{"compound": "tetragonal LaAuAl3", "space_group": "I4mm", "expt.": "a = 4.366 Å (295 K)", "method": "PBEsol", "unit-cell parameter a [Å]": 4.337, "lattice parameter c [Å]": 10.85}
{"compound": "cubic ordered In0.5Ga0.5", "space_group": "Pm-3m", "method": "PBEsol", "unit-cell parameter a [Å]": 3.529, "ρ_calc [g/cm3]": 6.974, "nearest-neighbor distance averaged over all atoms [Å]": 3.056, "shortest interatomic distance d_min [Å]": 3.056}
{"compound": "monoclinic HfSnS4", "space_group": "P21", "system": "Cl_S center (site 4 of 4), 1 in 16", "method": "PBEsol", "unit-cell parameter a [Å]": 6.218, "cell length b [Å]": 6.216, "lattice parameter c [Å]": 6.621, "average distance from the dopant site to its 3 nearest neighbors [Å]": 2.683, "relative change in volume per atom [%]": -0.030}
{"compound": "rhombohedral ordered In0.5Ga0.5S0.5Se0.5", "space_group": "R3m", "system": "Mg_In center, 1 in 7", "method": "PBE+D3(BJ)", "unit-cell parameter a [Å]": 3.821, "lattice parameter c [Å]": 23.68, "average distance from the dopant site to its 4 nearest neighbors [Å]": 2.552, "relative change in volume per atom [%]": -1.057}
{"compound": "tetragonal ordered Mg0.75Cd0.125Zn0.125O", "space_group": "P4/mmm", "system": "N_O center (next to 6 Mg), 1 in 16", "method": "PBEsol", "unit-cell parameter a [Å]": 4.318, "lattice parameter c [Å]": 8.626, "average distance from the dopant site to its 6 nearest neighbors [Å]": 2.148, "relative change in volume per atom [%]": 0.232}
{"compound": "LuNi4As2", "space_group": "P42/mnm", "method": "PBEsol", "unit-cell parameter a [Å]": 7.082, "lattice parameter c [Å]": 3.723, "ρ_calc [g/cm3]": 9.955, "nearest-neighbor distance averaged over all atoms [Å]": 2.421, "shortest interatomic distance d_min [Å]": 2.353}
{"compound": "tetragonal ordered Zr0.2Ti0.8N", "space_group": "I4/m", "method": "PBE", "unit-cell parameter a [Å]": 6.841, "lattice parameter c [Å]": 4.347, "ρ_calc [g/cm3]": 5.759, "nearest-neighbor distance averaged over all atoms [Å]": 2.104, "shortest interatomic distance d_min [Å]": 2.086}
{"compound": "trigonal NbW3S7Se", "space_group": "P3m1", "system": "Cl_S center (site 1 of 7), 1 in 21", "method": "r2SCAN+D3(BJ)", "unit-cell parameter a [Å]": 3.220, "lattice parameter c [Å]": 24.84, "average distance from the dopant site to its 3 nearest neighbors [Å]": 2.519, "relative change in volume per atom [%]": 0.019}
{"compound": "InGaAsSb", "space_group": "P3m1", "method": "PBE", "unit-cell parameter a [Å]": 4.372, "lattice parameter c [Å]": 7.205}
{"compound": "RuPt", "space_group": "P-6m2", "method": "r2SCAN", "unit-cell parameter a [Å]": 2.759, "lattice parameter c [Å]": 4.391, "ρ_calc [g/cm3]": 16.98, "nearest-neighbor distance averaged over all atoms [Å]": 2.712, "shortest interatomic distance d_min [Å]": 2.712}
{"compound": "MgAl2O4 spinel", "expt.": "a = 8.083 Å (face-centred cubic)", "method": "LDA", "unit-cell parameter a [Å]": 8.023}
{"compound": "Sc5In2N7", "space_group": "C2/m", "system": "S substituting for N (next to 6 Sc), 1 in 14", "method": "PBE", "unit-cell parameter a [Å]": 10.79, "cell length b [Å]": 3.280, "lattice parameter c [Å]": 9.822, "average distance from the dopant site to its 6 nearest neighbors [Å]": 2.460, "relative change in volume per atom [%]": 3.606}